Computed values

Task: estimate the GGA-PBEsol result for Ti4CN2 (I4/mmm) (same cell size and shape as Hf4CN2).
Answer: avg. NN distance r_NN 2.181 Å and mean first-shell distance at the Ti site 2.247 Å

Task: estimate the GGA-PBE result for γ-CuBr.
Answer: electron effective mass m* 0.12 m_e
When it is measured, the electron mass is 0.28 m_e (from exciton shifts and reduced mass 0.23, exciton band shift ratio).

Q: What does GGA-PBEsol give for GaIn2Sb3 (I-4m2)?
A: The B_0 is 45 GPa.

Task: estimate the r²SCAN result for CdAg2Zr (Fm-3m).
Answer: density of states within about 0.2 eV of the Fermi energy 0.355 states/eV per atom and average v_F 5.869 10⁵ m/s

Task: estimate the MEAM (force field) result for Al (Fm-3m) (-1% uniaxial strain along [110]).
Answer: strain-induced change in total energy 0.430 meV atom⁻¹ and uniaxial stress (+ tensile, − compressive) -0.841 GPa

Q: What does GW (G0W0 from PBE) give for Al2GaP2Sb (P3m1) (uniaxial [0001] strain of +2%)?
A: The computed E_gap is 0.51 eV.

Task: estimate the GGA-PBEsol result for PdHf2 (I4/mmm) ((001) plane strained biaxially by -1%).
Answer: density of states within about 0.2 eV of the Fermi energy 0.630 states/eV per atom, average v_F 4.577 10⁵ m/s, ħω_p (directional average) 4.722 eV, intraband plasma frequency ω_p (E ∥ ab) 4.754 eV, ħω_p,c 4.656 eV and orientation-averaged ρλ product 11.98 10⁻¹⁶ Ω m²

Task: estimate the PW91 result for PtTa2W (P4/mmm).
Answer: computed E_gap 0.00 eV

Q: What does Tersoff (force field) give for 3C-SiC ((001) plane strained biaxially by +0.5%)?
A: The volume per atom is 10.4 Å³ per atom.
Experimentally, unstrained SiC (F-43m) has a volume of 10.35 Å³/atom (diffraction).

Q: What does PBE+D3 give for CuAu-ordered Ga2PAs (remark: doubtful)?
A: The volume per atom is 21.6 Å³ per atom.

Task: estimate the PET-MAD-S 1.6 (machine-learned potential) result for zinc-blende AlP (F-43m) (at 3 GPa).
Answer: volume per atom 19.8 Å³ per atom

Q: What does GGA-PBE give for Ni3Cu3Sn2 (P-6m2)?
A: The heat of formation is -0.02 eV/atom.